Relaxed structures from a DFT study of Ni on As's site in As2Se3 (P21/c)

They can include metastable forms and reference structures, such as a clean host or a free molecule. Learned potentials proposed many of the starting structures, and made any amorphous part.

A periodic cell (As23NiSe36, charge +1, net moment 2 μB), relaxed in HSE06:
60
Lattice="0 9.9959 0 0.1042 0 12.0943 12.9675 0 0.0064" pbc="T T T"
As 9.127 3.38 0.04
As 3.777 6.739 0.206
As 8.007 6.769 0.206
As 12.581 6.369 0.507
Se 12.966 8.662 1.047
Se 4.378 8.841 1.154
Se 8.781 8.802 1.164
Se 1.883 1.97 1.446
Se 6.253 2.031 1.42
Se 10.566 2.147 1.512
Se 6.501 6.021 1.932
Se 2.324 6.012 2.013
Se 10.876 5.872 2.136
As 1.607 8.171 2.801
As 10.316 8.089 2.889
As 5.926 8.155 2.868
As 4.823 3.038 3.138
As 0.545 3.025 3.168
As 9.128 3.076 3.246
Se 8.497 0.949 4.144
Se 4.287 0.944 4.174
Se 12.909 0.933 4.175
Se 0.28 7.154 4.576
Se 4.538 7.171 4.604
Se 8.926 7.157 4.655
Se 2.168 3.803 4.77
Se 6.349 3.845 4.811
Se 10.699 3.748 4.911
As 6.998 1.796 5.838
As 11.382 1.704 5.917
As 2.745 1.782 5.867
As 1.64 8.335 6.217
As 5.93 8.311 6.248
As 10.41 8.248 6.257
Se 11.108 6.111 7.122
Se 2.254 6.206 7.189
Se 6.639 6.255 7.218
Se 8.447 3.014 7.391
Se 4.119 2.936 7.505
Se 12.77 2.874 7.478
Se 0.148 8.951 8.046
Se 4.396 9.023 7.982
Se 8.882 9.072 7.955
As 12.885 6.625 8.646
As 3.839 6.896 8.93
As 8.167 6.996 8.915
As 2.706 1.935 9.215
As 7.26 2.01 9.209
Ni 11.385 2.339 9.287
Se 2.152 4.025 10.238
Se 6.567 4.038 10.255
Se 10.518 4.498 10.342
Se 9.319 1.578 10.524
Se 11.107 6.809 10.729
Se 2.427 7.841 10.657
Se 6.789 7.984 10.652
Se 4.32 1.176 10.842
Se 12.808 1.208 10.821
As 0.604 3.125 11.912
As 4.968 3.197 11.895

A periodic cell (As23NiSe36, charge +3), relaxed in DD-RSH-CAM:
60
Lattice="0 9.9959 0 0.1042 0 12.0943 12.9675 0 0.0064" pbc="T T T"
As 9.16 3.675 0.114
As 3.745 6.779 0.174
As 7.975 6.857 0.197
As 12.592 6.423 0.47
Se 12.953 8.681 1.085
Se 1.666 1.921 1.163
Se 8.78 8.84 1.224
Se 4.312 8.857 1.188
Se 6.41 2.08 1.459
Se 10.617 2.247 1.463
Se 2.272 5.978 1.948
Se 6.474 6.027 1.89
Se 10.876 5.822 2.079
As 1.611 8.109 2.82
As 10.302 8.013 2.899
As 5.883 8.131 2.868
As 0.455 2.903 3.096
As 5.082 3.047 3.25
As 9.359 3.112 3.364
Se 12.947 0.75 4.099
Se 4.551 0.932 4.25
Se 8.786 0.94 4.248
Se 0.275 7.036 4.554
Se 4.544 7.103 4.609
Se 8.902 7.062 4.645
Se 2.145 3.659 4.669
Se 6.655 3.819 4.905
Se 11.016 3.609 5.062
As 11.368 1.359 5.78
As 2.887 1.71 5.829
As 7.25 1.748 5.943
As 1.656 8.194 6.185
As 10.379 8.163 6.234
As 5.92 8.287 6.232
Se 2.266 6.111 7.21
Se 11.013 6.075 7.21
Se 6.635 6.274 7.271
Se 4.244 2.945 7.441
Se 8.592 3.131 7.616
Se 12.52 2.712 7.836
Se 4.363 9.016 7.941
Se 8.895 9.101 7.918
Se 0.136 8.876 7.971
As 12.795 6.621 8.715
As 3.821 6.902 8.923
Ni 10.458 2.265 8.996
As 8.147 7.07 8.953
As 2.955 1.925 9.208
As 7.113 2.175 9.324
Se 12.545 1.521 9.895
Se 2.253 4.006 10.203
Se 6.465 4.226 10.328
Se 10.667 4.633 10.431
Se 2.393 7.868 10.632
Se 6.763 8.09 10.662
Se 9.017 1.66 10.799
Se 11.053 6.956 10.754
Se 4.516 1.207 10.879
As 0.522 3.233 11.661
As 5.009 3.243 12.02

A periodic cell (As23NiSe36, charge +3, net moment 2 μB), relaxed in DD-RSH-CAM with forces of up to 0.11 eV/Å left:
60
Lattice="0 9.9959 0 0.1042 0 12.0943 12.9675 0 0.0064" pbc="T T T"
As 9.091 3.628 0.162
As 3.749 6.77 0.168
As 7.979 6.856 0.195
As 12.56 6.396 0.465
Se 12.929 8.664 1.048
Se 1.691 1.879 1.195
Se 4.311 8.85 1.179
Se 8.785 8.836 1.223
Se 6.396 2.094 1.453
Se 10.578 2.233 1.495
Se 2.279 5.973 1.941
Se 6.474 6.033 1.89
Se 10.85 5.828 2.089
As 1.593 8.107 2.785
As 10.303 8.023 2.908
As 5.884 8.141 2.865
As 0.467 2.894 3.092
As 5.034 3.058 3.218
As 9.368 3.119 3.408
Se 12.94 0.75 4.114
Se 4.515 0.937 4.211
Se 8.797 0.951 4.294
Se 0.274 7.041 4.539
Se 4.543 7.117 4.611
Se 2.128 3.662 4.684
Se 8.905 7.08 4.661
Se 6.596 3.836 4.873
Se 11.041 3.628 5.08
As 11.394 1.391 5.817
As 2.892 1.712 5.83
As 7.189 1.772 5.918
As 1.655 8.209 6.162
As 10.405 8.174 6.23
As 5.914 8.309 6.231
Se 2.24 6.117 7.2
Se 11.026 6.075 7.198
Se 6.661 6.298 7.257
Se 4.266 2.96 7.419
Se 8.508 3.15 7.571
Se 12.693 2.686 7.872
Se 4.345 9.023 7.935
Se 8.923 9.134 7.912
Se 0.148 8.876 7.966
As 12.838 6.603 8.675
As 3.815 6.907 8.914
As 8.165 7.099 8.946
Ni 10.471 2.321 8.993
As 2.963 1.94 9.183
As 7.066 2.169 9.304
Se 12.706 1.477 9.97
Se 2.308 4.018 10.213
Se 6.447 4.223 10.317
Se 10.669 4.547 10.521
Se 2.394 7.86 10.626
Se 11.031 6.885 10.727
Se 6.774 8.098 10.659
Se 8.924 1.648 10.846
Se 4.515 1.202 10.861
As 0.574 3.205 11.665
As 4.984 3.239 12.008

A periodic cell (As23NiSe36, charge +2, net moment 1 μB), relaxed in DD-RSH-CAM with forces of up to 0.11 eV/Å left:
60
Lattice="0 9.9959 0 0.1042 0 12.0943 12.9675 0 0.0064" pbc="T T T"
As 9.098 3.541 0.118
As 3.751 6.775 0.181
As 7.992 6.825 0.192
As 12.582 6.413 0.463
Se 12.935 8.693 1.039
Se 8.795 8.819 1.199
Se 4.341 8.862 1.165
Se 1.79 1.914 1.319
Se 6.336 2.086 1.446
Se 10.554 2.189 1.492
Se 6.482 6.038 1.898
Se 2.28 6.013 1.966
Se 10.885 5.853 2.095
As 1.587 8.163 2.787
As 10.326 8.05 2.899
As 5.899 8.152 2.861
As 0.525 2.946 3.128
As 4.982 3.072 3.223
As 9.211 3.082 3.31
Se 12.968 0.823 4.115
Se 8.568 0.941 4.173
Se 4.449 0.963 4.233
Se 0.277 7.102 4.554
Se 8.923 7.103 4.648
Se 4.542 7.151 4.608
Se 2.143 3.738 4.738
Se 6.529 3.856 4.89
Se 10.83 3.646 4.984
As 11.408 1.504 5.832
As 2.829 1.755 5.857
As 7.157 1.786 5.918
As 10.421 8.191 6.233
As 1.629 8.281 6.203
As 5.929 8.316 6.236
Se 11.06 6.071 7.155
Se 2.24 6.169 7.193
Se 6.659 6.288 7.247
Se 4.17 2.975 7.483
Se 8.614 3.053 7.55
Se 12.684 2.624 7.56
Se 8.925 9.11 7.923
Se 0.122 8.908 8.023
Se 4.373 9.031 7.95
As 12.836 6.607 8.666
As 3.82 6.912 8.915
As 8.179 7.063 8.93
Ni 10.802 2.252 9.068
As 2.837 1.924 9.211
As 7.159 2.134 9.265
Se 2.169 3.992 10.229
Se 6.51 4.179 10.296
Se 12.711 1.302 10.49
Se 10.633 4.536 10.469
Se 2.407 7.871 10.632
Se 6.791 8.065 10.649
Se 11.052 6.864 10.72
Se 9.04 1.603 10.752
Se 4.445 1.211 10.856
As 0.538 3.138 11.808
As 4.979 3.244 11.961

A periodic cell (As23NiSe36, charge +1), relaxed in DD-RSH-CAM:
60
Lattice="0 9.9959 0 0.1042 0 12.0943 12.9675 0 0.0064" pbc="T T T"
As 3.765 6.776 0.163
As 8.063 6.778 0.176
As 12.558 6.616 0.297
Se 0.063 8.801 1.106
Se 4.407 8.838 1.166
Se 8.799 8.809 1.175
Se 1.799 1.995 1.415
Se 6.255 2.038 1.471
Se 10.595 2.126 1.504
Se 2.262 6.02 1.913
Se 6.545 5.996 1.878
Se 10.941 5.914 1.953
As 1.65 8.15 2.832
As 5.96 8.103 2.853
As 10.353 8.057 2.86
As 0.475 3 3.188
As 4.873 3.035 3.205
As 9.181 3.042 3.251
Se 4.312 0.938 4.222
Se 8.54 0.919 4.161
Se 12.901 0.879 4.174
Se 0.308 7.093 4.565
Se 4.584 7.097 4.578
Se 8.971 7.052 4.593
Se 2.096 3.772 4.806
Se 6.435 3.815 4.861
Se 10.716 3.698 4.979
As 11.34 1.581 5.889
As 2.759 1.766 5.894
As 7.075 1.756 5.88
As 1.682 8.249 6.216
As 10.396 8.177 6.215
As 5.973 8.258 6.209
Se 11.019 6.112 7.241
Se 2.352 6.175 7.19
Se 6.659 6.218 7.226
Se 4.144 2.955 7.513
Se 8.494 2.974 7.509
Se 12.642 2.68 7.595
Se 4.468 9.044 7.934
Se 8.858 9.055 7.886
Se 0.159 8.976 7.972
As 12.69 6.784 8.831
As 3.879 6.928 8.901
As 8.202 6.981 8.901
As 2.772 1.932 9.234
As 7.141 1.989 9.252
Ni 10.905 2.242 9.279
Se 2.137 4.011 10.248
Se 6.536 4.053 10.278
Se 10.714 4.436 10.447
Se 12.795 1.262 10.619
Se 11.171 7.503 10.644
Se 2.469 7.921 10.615
Se 6.83 7.987 10.634
Se 9.024 1.404 10.72
Se 4.348 1.187 10.89
As 0.534 3.175 11.867
As 4.973 3.217 11.95
As 9.297 3.42 12.072

A periodic cell (As23NiSe36, charge -2, net moment 1 μB), relaxed in DD-RSH-CAM:
60
Lattice="0 9.9959 0 0.1042 0 12.0943 12.9675 0 0.0064" pbc="T T T"
As 8.036 6.778 0.138
As 12.347 6.797 0.14
As 3.73 6.722 0.17
Se 0.08 8.828 1.206
Se 4.356 8.765 1.214
Se 8.676 8.842 1.15
Se 2.004 1.975 1.501
Se 6.301 1.967 1.452
Se 10.633 2.013 1.524
Se 2.178 5.914 1.848
Se 6.544 5.912 1.869
Se 10.819 6.001 1.851
As 10.238 8.106 2.832
As 1.602 8.012 2.871
As 5.919 8 2.879
As 0.661 3.005 3.202
As 4.893 3 3.167
As 9.16 3.003 3.168
Se 8.536 0.899 4.183
Se 12.971 0.938 4.222
Se 4.403 0.867 4.329
Se 0.225 7.008 4.596
Se 4.561 7.001 4.607
Se 8.873 7.086 4.561
Se 2.284 3.768 4.812
Se 6.435 3.831 4.769
Se 10.693 3.774 4.838
As 2.81 1.735 5.933
As 7.041 1.74 5.869
As 11.396 1.753 5.908
As 1.634 8.181 6.203
As 5.95 8.244 6.197
As 10.227 8.3 6.189
Se 10.856 6.241 7.237
Se 2.264 6.14 7.266
Se 6.589 6.141 7.284
Se 8.5 3.004 7.395
Se 12.744 2.906 7.457
Se 4.168 2.934 7.56
Se 8.639 9.104 7.804
Se 0.129 9.037 7.896
Se 4.419 9.019 7.883
As 3.852 6.894 8.903
As 8.126 6.926 8.907
As 12.427 6.962 8.907
As 7.312 1.975 9.193
As 2.736 1.964 9.278
Ni 11.379 2.275 9.388
Se 2.188 4.044 10.305
Se 6.663 4.021 10.26
Se 9.251 1.308 10.55
Se 10.945 4.393 10.559
Se 2.48 7.915 10.63
Se 6.741 7.938 10.629
Se 11.12 8.057 10.628
Se 12.963 1.145 10.895
Se 4.357 1.165 10.877
As 5.073 3.171 11.931
As 0.633 3.104 11.973
As 9.436 3.269 11.974
